DFT results

When GeTiO3 (space group I4/m) is calculated with TPSS (remark: doubtful: it includes the strain energy of another functional's geometry), the ΔH_f is -2.23 eV atom⁻¹.
In experiments on KAuC2N2 (R-3), the volume is 22.41 Å³/atom (diffraction). We ran r²SCAN on KAuC2N2 (space group R-3m) (remark: doubtful: two programs disagree under PBEsol) and found that its cell volume per atom is 22.5 Å3/atom.
When Na2CN2 (space group C2/m) ((001) biaxial strain, ε = -1%) is calculated with HSE06 (remark: doubtful: the differences between the cells may be largely numerical noise or rounding), the calculated direct gap E_g,dir is 4.427 eV.
When TiZr2C2 (space group Immm) is calculated with PBEsol, the θ_D from the mean sound velocity is 579.2 K.
When Co2Ag2Ni (space group I4mm) is calculated with HSE03, the density of states N(E) averaged over approximately E_F ± 0.2 eV is 0.369 states/eV per atom, the spin polarization near the Fermi level is -40.94 % and the largest local magnetic moment (spin contribution) is 2.091 μB.
Experiment gives CdS (F-43m) a volume of 24.81 Å³/atom (diffraction). When CdS (space group Cmc2_1) is calculated with PET-OMat-S (machine-learned potential), the cell volume per atom is 26.2 Å3/atom.
When In2Al3BN6 (space group R3) is calculated with PET-OMat-S (machine-learned potential), the cell volume per atom is 11.9 Å3/atom.
When Na2MnSiSe4 (space group P-4) is calculated with MACE-MPA-0+D3(BJ) (machine-learned potential) (remark: doubtful: it relaxed to a cell whose proportions differ from the given one's by over 8%), the ΔH_f is -0.79 eV atom⁻¹.